Task: estimate the MACE-MPA-0 (machine-learned potential) result for BaSrPd2Ga2 (P-3m1).
Answer: elastic constant C44 18.90 GPa, Poisson's ratio (Hill average) 0.354, longitudinal speed of sound in a polycrystal 3.278 km/s, transverse speed of sound in a polycrystal 1.558 km/s and elastic Debye temperature 175.0 K

Task: estimate the DD-RSH-CAM result for GeN₄SnZn₂ (Pc).
Answer: calculated band gap 2.7 eV

Q: What does SevenNet-0+D3(BJ) (machine-learned potential) give for Bi₄SSeTe₄ (Cm)?
A: The formation energy is -0.3 eV per atom.

Q: What does PBEsol give for RhIr3 (Cmmm)?
A: The volume is 14 Å³ per atom.

Task: estimate the SevenNet-0 (machine-learned potential) result for LiNaO₄Se (I4̄) (remark: without LO-TO splitting).
Answer: highest zone-center phonon frequency 812 cm⁻¹

Q: What does PBEsol give for LuRuIn5 (P4/mmm)?
A: The volume is 22 Å³ per atom.

Q: What does PBEsol give for Al₄As₃GaP₂ (R3m)?
A: The hole mass (harmonic mean over directions) is 0.261 m_e, the shear modulus (Hill average) is 42.73 GPa, the Young's modulus (Hill average) is 108.2 GPa, the elastic constant C11 is 141.8 GPa and the elastic constant C12 is 48.43 GPa.

Task: estimate the r2SCAN result for IrPtSm (Imma).
Answer: volume 19 Å³ per atom

Task: estimate the r2SCAN result for antifluorite CMg₂ (+3% biaxial strain in the (001) plane, other dimensions held).
Answer: calculated band gap 1.0 eV

Task: estimate the r2SCAN result for B₂CoNi (Pmn2₁).
Answer: density of states within about 0.2 eV of the Fermi level 0.412 states/eV per atom

Task: estimate the PET-OMat-S (machine-learned potential) result for As₂Cu₂K₃Na (Pm).
Answer: volume 27 Å³ per atom

Q: What does HSE12s give for TiNbV4 (F-43m)?
A: The calculated band gap is 0.0 eV.

Task: estimate the MACE-MPA-0 (machine-learned potential) result for Ag₂GaInSeTe₃ (P1) (at 2 GPa) (remark: without LO-TO splitting).
Answer: highest zone-center phonon frequency 214 cm⁻¹

Q: What does PBEsol give for Cd₄MgSe₅TeZn (Cm)?
A: The volume is 28 Å³ per atom.

Task: estimate the PET-MAD-S 1.6 (machine-learned potential) result for ordered In₀.₅Al₀.₅Si (P4/mmm).
Answer: lowest optical phonon at the zone centre (negative if imaginary) 57.26 cm⁻¹

Task: estimate the PET-MAD-S 1.6 (machine-learned potential) result for La4Se5S (P-1) (remark: without LO-TO splitting).
Answer: highest zone-center phonon frequency 229 cm⁻¹

Task: estimate the PBEsol result for Ru₆SiZn (P4/mmm).
Answer: formation energy 0.0 eV per atom

Task: estimate the HISS result for PSi (R3m).
Answer: calculated smallest direct gap 3.025 eV
In experiments on PSi (Cmc21), the band gap is 1.71 eV.

Task: estimate the WC result for Ga2AlPAs2 (P3m1) (at 2 GPa).
Answer: calculated band gap 1.1 eV

Task: estimate the rVV10 result for SeSn (P3m1) (+1.2% biaxial strain in the (0001) plane) (remark: doubtful: it relaxed to a cell whose proportions differ from the given one's by over 8%; without LO-TO splitting).
Answer: highest zone-center phonon frequency 159 cm⁻¹

Task: estimate the HSE06 result for AgGe₂Zr (P4/nmm).
Answer: formation energy -0.4 eV per atom

Q: What does GW (G0W0@HSE06) give for Ag₂Cl₆CsY (R3̄)?
A: The calculated smallest direct gap is 5.968 eV.

Task: estimate the PBEsol result for Hf2Si3C4Ge (R3m) (at 6 GPa).
Answer: calculated band gap 0.0 eV

Task: estimate the DD-RSH-CAM result for In2Al2S2TeSe (Pm).
Answer: calculated band gap 1.8 eV

Task: estimate the r2SCAN result for Al₂S₄Sr (I422) (remark: without LO-TO splitting).
Answer: highest zone-center phonon frequency 518 cm⁻¹

Q: What does MVS give for Sc2Te3 (R-3c) (remark: doubtful)?
A: The mean electron effective mass is 0.79 electron masses.

Task: estimate the r2SCAN result for Al₂GaN₄Sc (Pm) (at 4 GPa).
Answer: volume 11 Å³ per atom

Task: estimate the MEAM (force field) result for Fe₃Mn₅ (R32).
Answer: elastic Debye temperature 423.0 K

Task: estimate the HSE06 result for As₂In₃ (R3̄m).
Answer: calculated band gap 0.0 eV

Q: What does PET-OMat-S (machine-learned potential) give for RuY₄Zn₃ (P4/mmm)?
A: The elastic constant C44 is 33.66 GPa, the Poisson's ratio (Hill average) is 0.279, the longitudinal speed of sound in a polycrystal is 4.282 km/s, the transverse speed of sound in a polycrystal is 2.370 km/s and the elastic Debye temperature is 280.1 K.

Task: estimate the r2SCAN result for AlGaN₃Sc (I4mm) (at 2.5 GPa).
Answer: change in volume -1.066 %

Task: estimate the rVV10 result for FI₂La (P6₃/mmc).
Answer: lowest optical phonon at the zone centre (negative if imaginary) 17.68 cm⁻¹